| formula | space group | system | theory | remark | result | experimental value |
|---|---|---|---|---|---|---|
| GeC$_2$Si$_5$ | Amm2 | neutral hydrogen at an interstitial site (H$_{i}$), vs. pure elements, 32 atoms/cell | optB86b-vdW | doubtful: it includes the strain energy of another functional's geometry | E$_{form}$ 1.07 eV | - |
| Sr2Pb3 | P4/mbm | (100) surface, 16.9 Å film | DFT (PBE) | - | surface energy 0.48 J m-2 | - |
| ZrTiS$_6$ | Pm | - | PBE+D3(BJ) | - | volume per atom 19.0 Å^3/atom | - |
| molybdenum mononitride | P6$_3$/mmc | - | vdW-DF | - | density of states within about 0.4 eV of the Fermi energy 0.426 states/eV per atom | - |
| Sr2AsH | P4/mmm | neutral Sr vacancy, 32-atom cell | DFT (PBE) | - | density of states within about 0.4 eV of the Fermi energy 0.190 states/eV per atom | - |
| r-BN | R3m | sheet, 2 layers | DFT-LDA | doubtful | ionization potential 6.11 eV | - |
| chalcopyrite ZnGeAs2 | I-42d | Al substituting for Zn, 1 in 8 | PBE+D3 | doubtful: it includes the strain energy of another functional's geometry | substitutional energy 0.16 eV | - |
| Ga$_2$NAs | R3m | (11$\bar{2}$0) facet, film thickness 5.4 Å | DFT (PBEsol) | - | CBM depth below vacuum 4.61 eV | - |
| L10 MnGa | - | (110) facet, film thickness 7.6 Å | DFT (PBEsol) | - | workfunction 4.55 eV | - |
| zirconium(III) nitride | - | film, in (10$\bar{1}$0) orientation,, t ≈ 8 Å, outermost Zr atoms replaced with Mo | r2SCAN meta-GGA | doubtful | workfunction 3.74 eV | - |
| costibite CoSbS | Pmn21 | (100) surface, 9.1 Å film | DFT (PBEsol) | - | surface energy 1.28 J m-2 | - |
| face-centered cubic copper | - | substitutional platinum dopant (Pt$_{Cu}$), 1-in-27 replacement | DFT (PBE) | - | density of states within about 0.4 eV of the Fermi energy 0.280 states/eV per atom | - |
| Ta$_2$NbGe$_4$Si$_2$ | C222 | (001) facet, film thickness 20.0 Å | DFT (PBE) | - | calculated band gap 0.00 eV | - |
| WMo5 | C2/m | (100) surface, 15.4 Å film | rev-vdW-DF2 | - | workfunction 4.42 eV | - |
| TaWMo2P4 | Amm2 | S substituting for P (next to 3 Mo, 1 Ta and 2 W), 12.5% S | DFT (PBE) | - | density of states within about 0.4 eV of the Fermi energy 0.471 states/eV per atom | - |
| HfZrNbN3 | C2 | O substituting for N (site 1 of 3), 1 in 15 | MACE-MPA-0 (machine-learned potential) | - | substitutional energy -1.56 eV | - |
| TaWSi$_4$ | C2/m | - | DFT (PBE) | - | density of states within about 0.4 eV of the Fermi energy 0.251 states/eV per atom | - |
| zinc-blende CdSe | F-43m | - | Stillinger-Weber (force field) | - | volume per atom 27.7 Å^3/atom | CdSe (P63mc): volume = 28.05 Å³/atom (diffraction) |
| HfSnS$_2$Se$_2$ | - | 2D form | LAK | - | calculated band gap 0.21 eV | - |
| WSSe | R3m | sheet, 1 layer | optB86b-vdW | doubtful | conduction-band effective mass 0.65 m0 | - |
| SiGe | R$\bar{3}$m | - | HSE06 hybrid DFT | - | calculated E$_g$ (direct) 1.470 eV | - |
| SnGeSe2 | Pmc21 | sheet, 1 layer | DFT (PBE) | doubtful | CBM depth below vacuum 3.73 eV | - |
| β-potassium bismuth disulfide | - | (11$\bar{2}$0) facet, film thickness 8.2 Å | r2SCAN meta-GGA | - | average nearest-neighbor distance 2.716 Å; slab thickness d between the centres of the outermost atoms 6.878 Å; shortest interatomic distance d$_{min}$ 2.555 Å | - |
| B2 MgAu | Pm$\bar{3}$m | palladium substituting for gold (Pd$_{Au}$), 1-in-16 replacement | r2SCAN meta-GGA | doubtful | substitutional energy -0.30 eV | - |